DFT results

crystal, symmetry, case, experiment, method, remark, result
monoclinic LiTlCl4, C2/m, -, -, rev-vdW-DF2, -, VRH shear modulus G 9.51 GPa; Hill-averaged Young's modulus 24.28 GPa; Hill-averaged Poisson ratio 0.277
Y3Sc3Zn2N2, R-3m, 2 + 2 superlattice, -, DFT-PBEsol, -, calculated band-gap energy 0.00 eV
orthorhombic Mn2FeGe3, Cmmm, -, -, DFT-HSE06, doubtful: it includes the strain energy of another functional's geometry, enthalpy of formation 0.18 eV per atom
MoCo2Ga, I4/mmm, -, -, DFT-r2SCAN, -, magnetization M 0.27 μ_B/atom
NaNbO3, Pm-3m, -, volume 12.24 Å³/atom (diffraction), SevenNet-0 (machine-learned potential), -, mean atomic volume 12.9 Å^3/atom
monoclinic CdSSe2, C2/m, -, -, DFT-r2SCAN, -, density ρ 5.430 g/cm^3; average nearest-neighbor distance ⟨dNN⟩ 2.572 Å; unit-cell edge length a 7.565 Å; unit-cell edge length b 3.679 Å; c 7.603 Å; conventional unit cell angle β 119.1 deg
rhombohedral Sc4SbAsS2, R-3m, 1:1 superlattice, -, DFT-PBEsol, -, electronic DOS in a window of about ±0.4 eV centered on the Fermi energy 0.427 states/eV per atom; VRH shear modulus G 57.03 GPa; Hill-averaged Young's modulus 142.1 GPa; stiffness matrix element C11 159.7 GPa; stiffness matrix element C12 45.47 GPa; stiffness matrix element C13 69.30 GPa
ScInN2, P-421m, 2 + 2 superlattice, -, SCAN, -, onset of the high-absorption region (α ≥ 10/μm) 3.106 eV; reflectance R at λ = 589 nm 21.24 %; n(589 nm) 2.709; optical extinction coefficient at a wavelength of 589 nm 0.012; n(193 nm) 2.300; optical extinction coefficient at a wavelength of 193 nm 1.899